Simulation summary

Calculations on orthorhombic RbLi2H3 in Immm with PET-MAD-S 1.6 (machine-learned potential) yield a volume of 13.0 Å³ per atom.
Calculations on Nb4N5 in I4/m (+1.6% biaxial strain in the (001) plane) with DFT (PBEsol) yield a volume of 11.3 Å³ per atom. In experiments on unstrained Nb4N5 (I4/m), the volume is 11.28 Å³/atom (diffraction).
Calculations on rhombohedral Sn4SSeTe2 in R-3m (P = 6 GPa) with AM05 yield a volume of 25.4 Å³ per atom.
Calculations on Li3N in Pm-3m (-1.5% uniaxial strain along [001]) with DFT-LDA yield a volume of 14.1 Å³ per atom. Experimentally, unstrained Li3N (P6/mmm) has a volume of 11.36 Å³/atom (diffraction).
With HSE06 hybrid DFT, we obtain for AuRhSe2 in R-3m a volume of 21.9 Å³ per atom.
Calculations on tetragonal Hf3RuIn2 in P4/mmm with DFT (PBEsol) yield a volume of 19.6 Å³ per atom.
Calculations on tetragonal IrCu8 in I4/mmm with DFT-LDA yield a volume of 11.3 Å³ per atom.
With PET-OMAD-S (machine-learned potential), we obtain for cubic Ti6Ga2O in Fm-3m a volume of 14.4 Å³ per atom.
Calculations on rhombohedral Sn2AsS in R-3m with HISS yield a volume of 23.5 Å³ per atom.
With r2SCAN meta-GGA, we obtain for Mg2SrS3 in P-3m1 a volume of 20.6 Å³ per atom.
Calculations on rhombohedral Ba2AuO2I in R-3m with MACE-MPA-0 (machine-learned potential) yield a volume of 29.9 Å³ per atom.
With MS-B86bl, we obtain for TaVSn2 in I4mm (at 3 GPa) a volume of 20.1 Å³ per atom.
With DFT-LDA, we obtain for rhombohedral Sr2NiGe in R3m a volume of 29.3 Å³ per atom.
Calculations on trigonal BaCaCu2Zn2 in P-3m1 with r2SCAN+SOC yield a volume of 23.1 Å³ per atom.
Calculations on orthorhombic SnPbSeTe in Pmm2 with PET-OMAD-S (machine-learned potential) yield a volume of 30.7 Å³ per atom.
Calculations on MgCd4S5 in R3m (-3.6% biaxial strain in the (11-20) plane) with PBE0 yield a volume of 24.0 Å³ per atom.